Simulation summary

Within MACE-MPA-0 (machine-learned potential), OSSb2Ta2 [P-1, No. 2] is found to have a modulus of rigidity (Hill average) of 25.79 GPa, a Hill-averaged Young's modulus of 67.31 GPa, a Poisson's ratio (Hill) of 0.305, a longitudinal wave speed c_L in a polycrystal of 3.241 km s⁻¹, a transverse sound velocity v_t of the polycrystalline aggregate of 1.716 km s⁻¹ and an elastic-constant Debye temperature T_D of 208.1 K.

Within PET-OMat-S (machine-learned potential), intermetallic ZrRuZn5 [P4/mmm, No. 123] (remark: without LO-TO splitting) is found to have a maximum zone-center phonon frequency (no LO-TO splitting) of 252 cm⁻¹.

Within GAM, AlIn3NP3 [Amm2, No. 38] is found to have a theoretical bandgap of 0.0 eV.

Within HSE06+BSE, magnesium tantalum oxide (MgTa2O6) [P4_2/mnm, No. 136] (+3% strain along the [110] axis, no transverse cell relaxation) is found to have a BSE refractive index at 589 nm of 2.321. In the lab, unstrained MgTa2O6 (P42/mnm) shows a refractive index of 2.18 (along c, direct focusing in a polarizing microscope).

Within LDA, intermetallic ScAu6Zn [P4/mmm, No. 123] (same cell size and shape as TiAu6Zn) is found to have a DOS within ~0.2 eV of E_F of 0.555 states/eV per atom.

Within MACE-MPA-0+D3(BJ) (machine-learned potential), C5H8NO3PS [P21/c] (at 1.5 GPa) (remark: doubtful: it relaxed to a cell whose proportions differ from the given one's by over 8%) is found to have a cell volume per atom of 10 Å³/atom. In experiments on C5H8NO3PS (P21/c) at ambient pressure, the volume is 10.47 Å³/atom (180 K, diffraction).

Within PBEsol+DMFT, indium chromium oxide (InCrO2) [C2/m, No. 12] (+1.5% equibiaxial strain in (010)) is found to have a theoretical bandgap of 0.0 eV.

Within r2SCAN+SOC, ScRh4Al3 [R-3m] is found to have a DOS within ~0.2 eV of E_F of 0.246 states/eV per atom.

Within HSE06+BSE, orthorhombic tridymite (O2Si) [C222_1, No. 20] (applied [001]–[100] shear of +1.8%) is found to have an E_b^exc of the direct-exciton ground state of 1.336 eV and a BSE refractive index at 589 nm of 1.523. Measurements on unstrained O2Si (quartz, P3121) find a refractive index of 1.553 (at 589.3 nm, 293 K). Measurements on unstrained O2Si (α-quartz, P3121) find an exciton binding energy of 0.6 eV (single crystal, approximate, absorption edge minus first exciton peak).

Within PBEsol, CrBi4Te7 [C2/m] is found to have a cell volume per atom of 32 Å³/atom.

calcium tin chloride (CaSnCl6) [R-3, No. 148] was studied in SCAN, where its theoretical bandgap equals 3.3 eV.

PuSb [P4/mmm] was studied in HSE06 (remark: doubtful: it relaxed to a cell whose proportions differ from the given one's by over 8%), where its net spin moment equals 2.7 μ_B/atom. As measured, PuSb (Fm-3m) has a saturation moment per atom of 0.34 μB (single crystal, 5 K, SQUID magnetization).